compound & space group & system & method & remark & result & experimental value \\
\hline
ω-B2W & - & -1.6% biaxial strain in the (10-10) plane & r²SCAN & - & D(E) averaged from about 0.4 eV below to about 0.4 eV above E_F 0.244 states/eV per atom; energy difference ΔE with respect to the unstrained lattice 12.19 meV atom⁻¹; mean in-plane stress σ_∥ (positive = tensile) -13.42 GPa & - \\
trigonal MoS3SeW & P3m1 & -1.5% biaxial strain in the (0001) plane & GFN1-xTB (tight binding) & doubtful: it relaxed to a cell whose proportions differ from the given one's by over 8% & energy difference ΔE with respect to the unstrained lattice 5.189 meV atom⁻¹; mean in-plane stress σ_∥ (positive = tensile) -3.213 GPa & - \\
orthorhombic HfO9Pb3Ti2 & Cmmm & at 8 GPa & GGA-PBEsol & - & electron band mass 0.68 m0 & - \\
NaH2AlCO5 & Imma & - & PBE0@PBE & - & calculated E_g 7.92 eV & - \\
B2 AlNi & - & - & DFT-LDA & - & D(E) averaged from about 0.2 eV below to about 0.2 eV above E_F 0.404 states/eV per atom; average v_F 7.536 10⁵ m/s & - \\
monoclinic Pt4S3Se3Te2 & Pm & +4.5% uniaxial strain along [100] & rSCAN & doubtful: it includes the strain energy of another functional's geometry & energy difference ΔE with respect to the unstrained lattice -13.42 meV atom⁻¹ & - \\
tetragonal ordered Ge0.75Sn0.25 & P-4m2 & +1.2% uniaxial strain along [110] & DFT-LDA & - & D(E) averaged from about 0.2 eV below to about 0.2 eV above E_F 0.038 states/eV per atom; energy difference ΔE with respect to the unstrained lattice 0.913 meV atom⁻¹; axial stress under uniaxial loading (tensile positive) 0.990 GPa & - \\
D023 ZrAl3 & I4/mmm & - & GGA-PBE & - & D(E) averaged from about 0.2 eV below to about 0.2 eV above E_F 0.272 states/eV per atom & - \\
monoclinic AgO3V & C2/c & - & RPBE & - & calculated E_g 1.90 eV & - \\
trigonal HgSe3Te3Zn5 & P3m1 & - & WC & - & mean atomic volume 27.0 A^3/atom & - \\
monoclinic MgO3Si & C2/m & +1.5% uniaxial strain along [010] & GGA-PBE & - & lowest optical-branch frequency at the BZ center (negative for an imaginary mode) 146.2 cm^-1 & - \\
L10 FeNi & - & - & EAM (force field) & - & mean atomic volume 11.3 A^3/atom & volume 11.49 Å³/atom (diffraction) \\
hexagonal BBaGaH2O3 & P63/m & on the lattice of BaGaBO3F2 & HSE06@PBE & - & calculated smallest direct gap 5.218 eV & - \\
SnSe & - & sheet & SevenNet-0 (machine-learned potential) & - & lowest optical-branch frequency at the BZ center (negative for an imaginary mode) 37.69 cm^-1 & - \\
tetragonal GeO8SiZr2 & P-4m2 & - & DFT-LDA & - & electron band mass 0.68 m0 & - \\
tetragonal Br6Cs2CuSb & P4/mmm & - & PET-OMAD-S (machine-learned potential) & - & Voigt–Reuss–Hill shear modulus 11.68 GPa; modulus of elasticity (Hill average) 30.56 GPa; C11 50.77 GPa; C12 14.04 GPa; C13 17.12 GPa; C33 41.20 GPa & - \\